{"compound": "monoclinic ZrTiH4", "space_group": "C2/m", "method": "revPBE", "calculated bandgap energy [eV]": 0.0}
{"compound": "rhombohedral CuInHfTiO6", "space_group": "R3", "method": "r2SCAN meta-GGA", "calculated bandgap energy [eV]": 1.3}
{"compound": "cubic boron arsenide", "experiment": "band gap 1.8 eV (approximate value)", "method": "GW (G₀W₀@PBE)", "calculated bandgap energy [eV]": 1.8}
{"compound": "CoGe", "space_group": "Pnma", "experiment": "CoGe (P213): band gap 0 eV (metallic, no gap)", "method": "LAK", "calculated bandgap energy [eV]": 0.0}
{"compound": "trigonal HfTi2MoN4", "space_group": "P3m1", "system": "3 GPa", "method": "SCAN", "calculated bandgap energy [eV]": 0.0}
{"compound": "Li2Si2O5", "space_group": "Ccc2", "method": "HSE06@PBE", "calculated bandgap energy [eV]": 7.1}
{"compound": "InCu7O4", "space_group": "P2/m", "method": "HSE06+D3(BJ)", "calculated bandgap energy [eV]": 0.5}
{"compound": "trigonal Cd4SSe2Te", "space_group": "P3m1", "system": "ε_biax = +1% in the (0001) plane", "method": "DFT (PBE)", "remark": "doubtful: the gap is so narrow that the bands may be crossed or inverted", "calculated bandgap energy [eV]": 0.1}